First-principles data

TbNi₄P₂ in P4₂/mnm, tetragonal was studied in r²SCAN, where its lowest plasmon frequency equals 18.52 eV.
K₃OsBr₂F₆ in C2/m, monoclinic was studied in r²SCAN, where its principal EFG component Vzz at the Os site equals -6.34 ×10²¹ V/m², its EFG asymmetry parameter η at the Os site equals 0.95, its magnitude of the Os quadrupole coupling constant equals 132 MHz and its highest Os NQR frequency equals 75.2 MHz.
ScSi on InGaAs2(001) was studied in r²SCAN, where its interface energy per unit area equals -0.65 J/m².
CsOsO3N in Pnma was studied in r²SCAN, where its magnitude of the Os quadrupole coupling constant equals 144 MHz and its highest Os NQR frequency equals 73.8 MHz.
Within r²SCAN, a-Al₀.₉Er₀.₁O₁.₅ on InAlAs₂ (remark: a learned potential made the glass; this method failed its lab check) is found to have an insulator density of 3.736 g/cc and a high-frequency dielectric constant of the insulator of 2.818.
Within r²SCAN, Mn₂FeSn₃ in Cmmm, orthorhombic is found to have an absolute local spin moment on Mn including SOC of 3.32 μ_B and an absolute local spin moment on Fe including SOC of 2.54 μ_B.
Within r2SCAN+rVV10 shifted to the HSE06 gap, C₄H₄N₄O₂ in Pccn, orthorhombic is found to have an Abbe number of 9.8.
AgSnIrS₃ in Cmcm, orthorhombic was studied in r²SCAN, where its principal EFG component Vzz at the Ir site equals -13.0 ×10²¹ V/m² and its EFG asymmetry parameter η at the Ir site equals 0.95.
Within r²SCAN, CaPdPt₂Si₂ in P3̄m1, trigonal is found to have a visible light transmission (VLT) through a 10 nm film of 33 %.
A native Ca interstitial in gamma-Ca₂GeO₄ (growth conditions most conducive to defect formation) was studied in r2SCAN with HSE06 band edges (remark: further charges may be stable), where its formation energy E_f of the defect with charge +1 for a Fermi level at the top of the valence band equals 0.05 eV.
Within r²SCAN, the 197Au Mössbauer spectrum of Mn3Pd12Au in P4/mmm is found to have a Mössbauer quadrupole splitting of gold of 0.15 mm/s.
Within r2SCAN+rVV10, KAgHgCl₄ in P2₁/m, monoclinic is found to have a principal EFG component Vzz at the Hg site of -24.1 ×10²¹ V/m², an EFG asymmetry parameter η at the Hg site of 0.68, a magnitude of the Hg quadrupole coupling constant of 226 MHz and a highest Hg NQR frequency of 121 MHz.
V₃Fe in P4/mmm, tetragonal was studied in r2SCAN with spin–orbit coupling, where its magnetocrystalline anisotropy constant equals -0.022 MJ/m³ and its MAE equals -0.0023 meV per magnetic atom.
Within HSE06, an O dopant on a Sb site in SrCuSb in P6₃/mmc, hexagonal is found to have a (0/-1) acceptor level above the valence band of 0.08 eV and a (0/-1) acceptor level below the conduction band of 0.32 eV.
A native Cd interstitial in MgCd₂Te₃ in Cc, monoclinic was studied in r2SCAN+rVV10 with HSE06 band edges (remark: further charges may be stable), where its zero-phonon line energy E_ZPL for capture of a hole by the defect with charge 0 equals 1.49 eV, its relaxation energy for hole capture in charge state 0 equals 0.23 eV, its average vibrational quantum for hole capture by a center of charge 0 equals 19 meV, its Eem (radiative h⁺ capture, initial charge 0) equals 1.26 eV and its PL FWHM (300 K, hole capture, initial charge 0) equals 0.26 eV.
Within r²SCAN, AgMnO₃ in Cmmm, orthorhombic is found to have a Curie transition temperature of 331 K, a magnetic transition temperature from mean-field theory (MFT) of 378 K, a Weiss temperature θW of 378 K, a width of the magnon spectrum of 118 meV, a spin-wave stiffness constant D of 439 meV Å² and an exchange stiffness of 7.2 pJ/m.
FePd₃Pt₂ in P2₁/m, monoclinic was studied in r2SCAN with spin–orbit coupling, where its magnetocrystalline anisotropy constant equals 1.41 MJ/m³, its MAE equals 0.78 meV per magnetic atom, its magnetocrystalline anisotropy field μ₀H_A equals 5.4 T, its dimensionless magnetic hardness (κ) equals 2.02 and its theoretical maximum energy product equals 87 kJ/m³.
RbAu₂F₇ in C2/c, monoclinic was studied in r²SCAN, where its magnitude of the Au quadrupole coupling constant equals 321 MHz and its highest Au NQR frequency equals 173 MHz.
The 197Au Mössbauer spectrum of BaAuF₆ in C2/m, monoclinic was studied in r²SCAN, where its Mössbauer quadrupole splitting of gold equals -1.15 mm/s, its principal EFG component Vzz at the Au site equals -10.9 ×10²¹ V/m² and its EFG asymmetry parameter η at the Au site equals 0.00.
Within r²SCAN, a-Co₅₅Fe₂₁Zr₁₄B₁₀ (remark: a learned potential made the glass; the density missed its lab check) is found to have a mean coordination by solid-angle shells of 12.210 and a mean bond length by solid-angle shells of 2.579 Å.
Within GW (G0W0 from r2SCAN), ThNF in R3̄m, rhombohedral is found to have a calculated energy band gap of 3.57 eV. In experiments on it, the band gap is 3.0 eV (approximate experimental value).
Rb₃Ag₂FeF₉ in P3̄m1, trigonal was studied in r²SCAN, where its Curie transition temperature equals 172 K, its magnetic transition temperature from mean-field theory (MFT) equals 190 K, its Weiss temperature θW equals 190 K and its width of the magnon spectrum equals 29 meV.
NiPtSn₂ in P3̄m1, trigonal was studied in r²SCAN, where its principal EFG component Vzz at the Pt site equals -23.5 ×10²¹ V/m² and its EFG asymmetry parameter η at the Pt site equals 0.00.
The 197Au Mössbauer spectrum of Ba₂AuGaN in P2₁/m, monoclinic was studied in r2SCAN+rVV10, where its Mössbauer quadrupole splitting of gold equals 3.95 mm/s, its principal EFG component Vzz at the Au site equals 37.1 ×10²¹ V/m² and its EFG asymmetry parameter η at the Au site equals 0.16.